Calculations on GaB3N3P in No. 38 with r2SCAN meta-GGA yield a ΔH_f of -0.5 eV per atom.

Calculations on C8H6S2 in P21/c with HSE06+D3 yield a mean atomic volume of 12 Å³/atom. As measured, it has a volume of 11.85 Å³/atom (173 K, diffraction).

With DFT (PBEsol), we obtain for Ti2MoSe2Te4 in No. 156 (remark: doubtful: it includes the strain energy of another functional's geometry) a ΔH_f of -0.6 eV per atom.

Calculations on PdSe6Br2 in No. 2 with rev-vdW-DF2 yield a lattice parameter b of 7.597 angstrom, a c of 7.999 angstrom, a density ρ of 5.199 g/cc and a mean nearest-neighbor separation of 2.418 angstrom. In experiments on PdSe6Br2 (P-1), a = 4.395, b = 7.605, c = 7.992 Å (X-ray diffraction, on the paper's own axes).

With HSE06 hybrid DFT, we obtain for Sc4AlSiNO8 in No. 14 a ΔH_f of -3.2 eV per atom.

With r²SCAN+SOC, we obtain for vanadium disilicide (VSi2) in No. 225 a theoretical E_g of 0.0 eV. In the lab, VSi2 (P6222) shows a band gap of 0 eV (a metal, no gap).

With SevenNet-l3i5 (machine-learned potential), we obtain for copper fluorosilicate (CuSiF6) in No. 163 a mean atomic volume of 11 Å³/atom.

With DFT (PBEsol), we obtain for EuCu2Si2 in I4/mmm (at 4 GPa) a ΔV/V_0 of -3.393 %.

With HSE06 hybrid DFT, we obtain for BaAuSn3 in No. 107 a theoretical E_g of 0.0 eV.

Calculations on Ti2MoRuN4 in No. 187 with HSE06 hybrid DFT yield a ΔH_f of -0.7 eV per atom.

Calculations on ordered MoS0.5Se1.5 in No. 25 with HSE06+D3(BJ) (remark: doubtful: it includes the strain energy of another functional's geometry) yield a ΔH_f of -0.8 eV per atom.

With AM05, we obtain for PbAl2ZrO6 in P4/mmm a mean atomic volume of 10 Å³/atom.

Calculations on silica (SiO2) in No. 40 (at 12 gigapascals) with HSE06+BSE yield a ground-state direct-exciton binding energy of 1.191 eV and a n(589 nm) with excitonic effects of 1.630. Experimentally, SiO2 (amorphous, fused silica) at ambient pressure has a refractive index of 1.459 (fiber). Experimentally, SiO2 (α-quartz, P3121) at ambient pressure has an exciton binding energy of 0.6 eV (single crystal, approximate, absorption edge minus first exciton peak).

With rev-vdW-DF2, we obtain for Ti2HfS4Se2 in No. 8 a theoretical E_g of 0.0 eV.

Calculations on NiPt3Te4 in No. 69 (biaxially strained by +3% in the (001) plane) with OFR2 yield a density of electronic states g(E) within roughly 0.2 eV on either side of the Fermi level of 0.156 states/eV per atom.

Calculations on Cd4Mg3S6Se in R3m with PET-MAD-S 1.6 (machine-learned potential) yield a ΔH_f of -1.2 eV per atom.

With r²SCAN+D3(BJ)-ATM, we obtain for SrIn in Cmcm a density of electronic states g(E) within roughly 0.2 eV on either side of the Fermi level of 0.469 states/eV per atom, an average Fermi velocity of 5.440 10⁵ m/s and a relative energy vs. the R-3m polymorph of -122.9 meV per atom.

Calculations on rhombohedral boron nitride with vdW-DF-C09 yield an average electron effective mass of 0.50 m_0.

With DFT (PBEsol), we obtain for Mn6FeInO2 in No. 225 a ΔH_f of -0.2 eV per atom.

Calculations on YFe2 in Fd-3m with HISS yield a density of electronic states g(E) within roughly 0.2 eV on either side of the Fermi level of 0.865 states/eV per atom, a near-E_F spin polarization of -74.21 % and a largest on-site spin moment of 2.823 μ_B. Experimentally, it has an ordered moment of 1.77 μB (MgCu2 type, for Fe).

Calculations on α-cristobalite GeO2 in P41212 (-0.8% uniaxial strain along [110]) with DFT (PBEsol) (remark: doubtful) yield a hole effective mass m_h* harmonically averaged over directions of 2.764 m_0.

Calculations on Ca2TiO4 in No. 139 with MACE-MPA-0 (machine-learned potential) yield a ΔH_f of -3.2 eV per atom.

With r²SCAN+D3(BJ), we obtain for C4HClN2S2 in No. 14 (at 0.5 gigapascals) a theoretical direct gap E_g,dir of 1.696 eV.

With TPSS, we obtain for WSi7C8 in No. 156 a density of electronic states g(E) within roughly 0.4 eV on either side of the Fermi level of 0.121 states/eV per atom.

With HSE06 hybrid DFT, we obtain for Ca3Cd2As4 in C2/m a density of electronic states g(E) within roughly 0.2 eV on either side of the Fermi level of 0.035 states/eV per atom.

Calculations on ordered GeSe0.5Te0.5 in No. 8 (+3% (001) biaxial strain, out-of-plane dimension fixed) with r2SCAN meta-GGA yield an energy relative to the unstrained structure of 9.642 meV per atom and a mean in-plane normal stress in the tension-positive convention of 1.985 GPa.

Calculations on Sc2Si4O11 in P-1 (+1.6% uniaxial strain along [100], other dimensions held) with TASK yield a theoretical E_g of 5.7 eV.

With DFT-LDA, we obtain for IrBO3 in R-3c a mean atomic volume of 9 Å³/atom.

Calculations on ferric arsenate (FeAsO4) in No. 5 with DFT (PBEsol) yield a mean atomic volume of 18 Å³/atom. In the lab, FeAsO4 (P21/c) shows a volume of 12.36 Å³/atom (diffraction).

With MEAM (force field), we obtain for MnFe2Ni in P4/mmm (remark: without LO-TO splitting) a highest optical phonon frequency at Γ of 244 cm⁻¹.

Calculations on In2BAl2N5 in No. 119 with r2SCAN meta-GGA yield a density ρ of 5.372 g/cc, a mean nearest-neighbor separation of 1.912 angstrom, an a of 3.124 angstrom, a c of 23.09 angstrom and a ⟨d_NN⟩ (B site, 4-fold coordination) of 1.759 angstrom.

Calculations on Ga2AlSb2As in No. 20 with PET-MAD-S 1.6 (machine-learned potential) yield an elastic Debye temperature θ_D of 282.7 K.